First-principles data

Sc2TaNbO8 [P2] by DFT-LDA → calculated energy gap 3.69 eV
Cd$_{3}$Zn$_{2}$S$_{3}$Se$_{2}$ [Cm, No. 8] by HSE06@PBE → calculated lowest direct band-gap energy E$_{dir}$ 1.895 eV
InGaAl4N6 (indium gallium aluminum nitride) [Cm, #8] by PET-MAD-S 1.6 (machine-learned potential) → V/N 11.4 Å^3/atom
InI (indium iodide) [Cmcm, No. 63], -1.6% strain applied along the [010] axis by r2SCAN meta-GGA → electron band mass 0.25 mₑ
Ba$_{2}$TiO$_{4}$ (barium titanium oxide) [I4/mmm, No. 139] by HSE06 hybrid DFT → calculated energy gap 3.22 eV
In$_{2}$SeS, 2D sheet, biaxial in-plane strain ε = +2.4% by BLYP (remark: doubtful) → IP 5.88 eV
In$_{2}$NP [P-4m2, No. 115] by DFT (PBE) → formation energy per atom 0.05 eV atom⁻¹
GaAlAs2 [R3m], -2.4% biaxial strain in the (0001) plane by DFT (PBEsol) → calculated energy gap 1.03 eV
diamond cubic Si [Fd-3m] by revPBE → V/N 20.8 Å^3/atom; vs experiment: volume 20.02 Å³/atom (300 K, diffraction)
orthorhombic Mo3ReS8 [Imm2], +1.5% equibiaxial strain in (010), other strain components zero by PBE+D3(BJ) → average distance from each atom to its closest neighbor 2.399 Å, shortest Mo–neighbor distance in the first coordination shell 2.401 Å, longest Mo bond length in the first coordination shell 2.446 Å
GeZrO$_{4}$ [Cmmm, No. 65] by DFT (PBEsol) → v$_{t}$ (polycrystal) 4.348 km s⁻¹, elastic Debye temperature θ$_{D}$ 646.6 K
Sc$_{2}$In$_{2}$AlN$_{5}$ (scandium indium aluminum nitride) [R3m, No. 160] by PET-OMat-S (machine-learned potential) → V/N 11.5 Å^3/atom
Pb2ZrTiO6 [Amm2] by DFT (PBE) → ΔE relative to the Pmm2 configuration 4.233 meV atom⁻¹
wurtzite CdO [P63mc], +2% biaxial strain in the (11-20) plane by DFT (PBEsol) → strain perpendicular to the (11-20) plane -2.803 %
SnTe (tin telluride), 2D sheet by DFT-LDA → IP 4.24 eV
LuOs$_{2}$Si$_{2}$ (lutetium osmium silicide) [I4/mmm, No. 139], (100) plane strained biaxially by +3% by SCAN → calculated energy gap 0.00 eV